Computed values

We ran r2SCAN+rVV10 on R-3m YOF(0001) on Cm AlGa3N4(010) [wurtzite (11-20)] and found that its interfacial work of separation is 0.724 J/m², its shortest interatomic distance across the interface is 1.74 Å and its dipole potential step across the interface is -1.05 eV.
We ran r2SCAN+rVV10 with HSE06 band edges on P63/mmc V2AlC(0001) on P63/mmc WSe2(0001) (remark: this method failed a lab check: a barrier's change between two metals on one substrate) and found that its n-type barrier height is 0.503 eV and its p-type barrier height is 0.913 eV.
We ran r2SCAN meta-GGA on V4C3 (Cmmm) and found that its atomic volume is 9.9 Å³/atom.
When amorphous SiO2/HfO2 with an oxide layer of 50% Pa and 50% Ti is calculated with r2SCAN meta-GGA (remark: a learned potential made the glass), the threshold voltage shift is -0.141 V, the Δt (thickness added to the stack) is 2.87 Å and the ΔE per cation vs. crystalline oxide is 0.173 eV.
When rhombohedral BaTiO<sub>3</sub> (11-20) with a Sm (0001) overlayer is calculated with r2SCAN+rVV10 with HSE06 band edges (remark: this method failed a lab check: a barrier's change between two metals on one substrate; 4f levels left out), the n-type barrier height is 0.223 eV and the p-type barrier height is 3.44 eV.
When the Ga<sub>0.1875</sub>In<sub>0.8125</sub>As–In<sub>0.6875</sub>Al<sub>0.3125</sub>As<sub>0.625</sub>P<sub>0.375</sub> heterointerface, coherently strained to (001)-oriented In<sub>0.625</sub>Al<sub>0.375</sub>As is calculated with HSE06 + SOC, the conduction band offset ΔE<sub>c</sub> (positive if lower in Ga0.1875In0.8125As) is 0.553 eV, the valence band offset ΔE<sub>v</sub> (positive if lower in In<sub>0.6875</sub>Al<sub>0.3125</sub>As<sub>0.625</sub>P<sub>0.375</sub>) is 0.320 eV, the calculated band gap E<sub>g</sub> of Ga0.1875In0.8125As is 0.412 eV and the calculated band gap E<sub>g</sub> of In<sub>0.6875</sub>Al<sub>0.3125</sub>As<sub>0.625</sub>P<sub>0.375</sub> is 1.29 eV.
We ran r2SCAN+rVV10 on tetragonal HfO<sub>2</sub> (100) covered by AlN (11-20) and found that its interfacial work of separation is 1.93 J/m², its shortest interatomic distance across the interface is 1.80 Å and its dipole potential step across the interface is 1.11 eV.
When Ba<sub>3</sub>P<sub>2</sub>O<sub>8</sub> (0001) covered by NbAs<sub>2</sub> (001) is calculated with r2SCAN+rVV10 (remark: this method failed a lab check: work of separation), the interfacial work of separation is 0.783 J/m².
We ran r2SCAN+rVV10 with HSE06 band edges on NiO (100) with a hexagonal Co (0001) overlayer (remark: this method failed a lab check: a barrier's change between two metals on one substrate) and found that its n-type barrier height is 2.52 eV and its p-type barrier height is 2.11 eV.
When CaO (100) covered by YZn (100), fit 2 is calculated with r2SCAN+rVV10, the shortest interatomic distance across the interface is 2.12 Å and the dipole potential step across the interface is 2.40 eV.
We ran r2SCAN+rVV10 with HSE06 band edges on rhombohedral MoS<sub>2</sub> (0001) grown on BaAu<sub>2</sub>P<sub>4</sub> (111), fit 2 and found that its valence band offset ΔE<sub>v</sub> (positive if lower in BaAu<sub>2</sub>P<sub>4</sub>) is -0.712 eV and its conduction band offset ΔE<sub>c</sub> (positive if lower in BaAu<sub>2</sub>P<sub>4</sub>) is -0.0680 eV.
We ran r2SCAN+rVV10 with HSE06 band edges on BaO<sub>2</sub> (001) with an YPt<sub>2</sub> (100) overlayer (remark: this method failed a lab check: a barrier's change between two metals on one substrate) and found that its n-type barrier height is 1.64 eV and its p-type barrier height is 2.21 eV.
When CaI<sub>2</sub>/In2Se3-tet bilayer is calculated with r2SCAN+rVV10, the interfacial binding energy (E<sub>b</sub>) is 9.14 meV/Å^2, the vertical distance between the layers is 3.66 Å and the interlayer dipole step is -0.0578 eV.
We ran r2SCAN+rVV10 on Ca<sub>3</sub>SnO (100) covered by MoP (10-10) (remark: this method failed a lab check: work of separation) and found that its interfacial work of separation is 1.39 J/m².
When Ba<sub>2</sub>BiSbO<sub>6</sub> (10-11) covered by Au (111) is calculated with r2SCAN+rVV10 (remark: this method failed a lab check: work of separation), the interfacial work of separation is 0.704 J/m².
When La<sub>2</sub>Ti<sub>2</sub>SiO<sub>9</sub> (C2/m) is calculated with r2SCAN meta-GGA, the atomic volume is 12.5 Å³/atom. When it is measured, the volume is 12.42 Å³/atom (diffraction).